First-principles data

Within LAK, In3AlP2Sb2 (space group P3m1) is found to have a computed E_gap of 0.00 eV.
As measured, CO2 (alpha-CO2 (cubic), Pa-3) has a highest zone-centre phonon of 2344 cm⁻¹ (film, 65 K, infrared transmission spectroscopy). Within HSE06+D3, CO2 (space group P42/mnm) (at 4 GPa) (remark: without LO-TO splitting) is found to have a highest optical phonon frequency at Γ of 2443 cm-1.
CaBi2O6 (space group P-31m, #162) was studied in PBEsol (remark: doubtful), where its hole effective mass (harmonic mean over directions) equals 3.534 m₀.
Within rMS-RPBEl, TaAg8 (space group I4/mmm, #139) (at 4 GPa) is found to have a density of electronic states g(E) within roughly 0.2 eV on either side of the Fermi level of 0.387 states/eV per atom.
Measurements on Al0.5Ga1.5O3 (alloy, monoclinic beta, C2/m) find a band gap of 5.15 eV (film, XPS energy loss onset). ordered Al0.5Ga1.5O3 (space group R3, #146) was studied in HSE06@PBE, where its computed E_gap equals 5.11 eV.
Pb3SeTe2 (space group Cmmm, #65) (at 4 GPa) was studied in HSE06, where its density of electronic states g(E) within roughly 0.2 eV on either side of the Fermi level equals 0.305 states/eV per atom.
TiHfIn (space group P4/nmm, #129) (on the lattice of ScHfIn) was studied in PBEsol, where its computed E_gap equals 0.00 eV.
Ba3EuTi4O10 (space group I4/mmm, #139) was studied in r2SCAN+SOC, where its net spin moment equals 0.34 μ_B/atom.
Rb2MgMnF6 (space group P4/mmm, #123) was studied in HSE06 (remark: not the ground state), where its computed E_gap equals 5.14 eV.
TaNb2W5 (space group Amm2, #38) was studied in r2SCAN, where its computed E_gap equals 0.00 eV.
Within r2SCAN, SrGaSiH (space group P3m1, #156) (remark: doubtful: two programs disagree under PBEsol) is found to have a hole effective mass (harmonic mean over directions) of 1.064 m₀.
Within HSE06, ordered Sn0.2Si0.8 (space group Imm2, #44) (on the lattice of GeSi4) is found to have a computed smallest valence-to-conduction band gap at the same k-point of 0.783 eV.
Within rVV10, fluorite-type NpH2 (+2.4% biaxial strain in the (001) plane) (remark: not the ground state) is found to have a computed E_gap of 0.00 eV.
Within r2SCAN, CsNaOsO4 (space group I-4, #82) is found to have an E_f of -1.44 eV/atom.
Within LDA, C16H24Br4CuN2 (space group C2) (on the lattice of C16H24Cl4CuN2) is found to have a computed E_gap of 0.64 eV.
Within TASK, ordered Al0.5Ga0.5Te (space group Cm, #8) is found to have a hole effective mass (harmonic mean over directions) of 0.409 m₀.